LuAuBe in P63/mmc was studied in DFT-r2SCAN, where its average volume per atom equals 17.9 Å³/atom.
Within r²SCAN+U, AgCrKO$_4$ in Cmcm (nonmagnetic calculation) is found to have a computed energy band gap of 1.68 eV.
Within r²SCAN+U, FeNi$_2$O$_6$Os in R3 is found to have a computed E$_g$ (direct) of 1.78 eV.
BaYbHf2O6 in Pmc21 was studied in DFT-HSE06, where its computed energy band gap equals 2.38 eV.
CuF$_3$ in R$\bar{3}$c (compare: mixture) was studied in PBE against the same mixture, where its energy above the competing phase assemblage with the Perdew-Burke-Ernzerhof functional equals -87 meV per atom.
In experiments on MnO (Fm-3m), the ordered moment is 4.58 μB (for Mn). Within DFT-PBE, MnO in P4$_2$/mnm is found to have a largest site-resolved magnetic moment of 3.66 Bohr magnetons, a magnetic polarization J of 0.00 T and an energy of the lowest non-ferromagnetic order relative to the ferromagnetic state of -316 meV per magnetic atom.
Within DFT-r2SCAN, Cr$_2$MoO$_8$Rb in P3m1 is found to have an average volume per atom of 16.6 Å³/atom.
In experiments on Ag2CO3 (P21/m), the volume is 12.57 Å³/atom (diffraction). Ag2CO3 in P-62m was studied in r²SCAN+D4, where its average volume per atom equals 12.7 Å³/atom.
Within a test of r²SCAN+U's magnetic order (no splitting calculated), CoLaO$_3$ in Imma is found to have a mean AM spin splitting at the HSE06 level of 0.000 eV.
Within DFT-r2SCAN, La2AgIn in Fm-3m (remark: the magnetic order is undecided) is found to have a magnetic moment per atom of 0.08 Bohr magnetons per atom.
F$_2$P$_4$Sn in Pm was studied in optB86b-vdW, where its average volume per atom equals 19.0 Å³/atom.
CsF$_6$GaTl$_2$ in Cm was studied in DFT-HSE06, where its average volume per atom equals 19.6 Å³/atom.
Li2TiN2 in P-3m1 was studied in DFT-HSE06, where its ΔE$_f$ equals -1.15 eV/atom.
CNNaO in P2$_1$2$_1$2$_1$ was studied in DFT-PBE, where its B$_0$ equals 20 GPa.
Within DFT-HSE06, As$_2$B$_3$CuS$_2$ in P$\bar{4}$m2 is found to have a computed E$_g$ (direct) of 1.27 eV.
Within r²SCANh, Ac$_2$Mg$_3$P$_4$ in P$\bar{6}$m2 is found to have a computed E$_g$ (direct) of 1.74 eV, a crystal density of 4.60 g/cm^3 and a ΔE vs. competing phases of 68 meV per atom.
CaPt in Cmcm was studied in DFT-PBE, where its average volume per atom equals 23.4 Å³/atom.
Within DFT-r2SCAN, Al$_3$BH$_{16}$Li$_4$ in I$\bar{4}$ is found to have an ε$_∞$ (r2SCAN) of 2.37.
Within r²SCAN+U, LiMgFeF6 in P42nm is found to have an average volume per atom of 10.8 Å³/atom.
Within DFT-PBE, B$_2$SeSi$_5$ in I$\bar{4}$2m is found to have a ΔE$_f$ of 0.04 eV/atom.
Measurements on MnSe (NaCl type, Fm-3m) find a band gap of 2.5 eV. Within PBEsol+DMFT at 600 K, paramagnetic, α-MnSe in Fm-3m (double counting: following, kelvin: 600) is found to have a paramagnetic DFT+DMFT gap of 2.0 eV, a maximum persistent local magnetic moment along one axis in the paramagnetic state (DMFT) of 4.8 Bohr magnetons and a largest DMFT instantaneous local moment m$_{inst}$ along the spin quantisation axis of 4.81 Bohr magnetons.
Mg$_2$Mo$_3$O$_{12}$Sr in R$\bar{3}$c was studied in r²SCAN+U, where its computed energy band gap equals 4.62 eV.
Within HSEsol, MgN$_2$SrZn in P2$_1$/c is found to have a computed energy band gap of 2.39 eV.
Within DFT-r2SCAN, CsS in P$\bar{6}$2m is found to have a ΔE$_f$ of -1.12 eV/atom.